Q: What does PBE0@PBE give for ordered Mg0.5Zn0.5O (space group R-3m) (+1.2% strain applied along the [0001] axis)?
A: The calculated lowest direct bandgap is 5.156 eV.
In the lab, Mg0.5Zn0.5O (alloy, P63mc) shows a band gap of 4.5 eV (film).

Q: What does GFN1-xTB (tight binding) give for ordered In0.5Ga0.25Al0.25N (space group P3m1) (ordering with P3m1 symmetry, 30% of pairs unlike)?
A: The volume is 14.9 Å3/atom.

Q: What does PET-MAD-S 1.6 (machine-learned potential) give for AuCu3-type LaPd3 (remark: without LO-TO splitting)?
A: The highest optical phonon frequency at Γ is 149 cm^-1.

Task: estimate the DFT (PBE) result for MoCr2 (space group Fd-3m) (on the lattice of TaCr2).
Answer: ⟨dNN⟩ 2.595 angstrom and average nearest-neighbor distance at the 16-coordinate Mo site 2.909 angstrom

Task: estimate the DFT (LDA) result for V2SbTe2 (space group P63/mmc) (remark: doubtful: it relaxed to a cell whose proportions differ from the given one's by over 8%).
Answer: volume 21.4 Å3/atom

Q: What does AM05 give for cubic CsGeI3 (space group Pm-3m)?
A: The bulk modulus K is 19 GPa.

Q: What does PET-MAD-S 1.6 (machine-learned potential) give for B1 Ga3 In2 Sb6 (space group P3m1)?
A: The C44 is 24.14 GPa, the Poisson's ratio νH in the Hill approximation is 0.271, the theoretical Vickers hardness (Hv, empirical model) is 4.000 GPa, the polycrystalline longitudinal sound velocity is 3.868 km/s, the aggregate shear-wave velocity VS is 2.169 km/s and the Debye temperature ΘD from the average sound velocity is 233.9 K.

Q: What does DFT (PBE) give for ordered Cd0.5Zn0.5MnSe2 (space group Pm)?
A: The minimum first-shell distance around Se is 2.472 angstrom and the maximum distance from Se to its first-shell neighbors is 2.654 angstrom.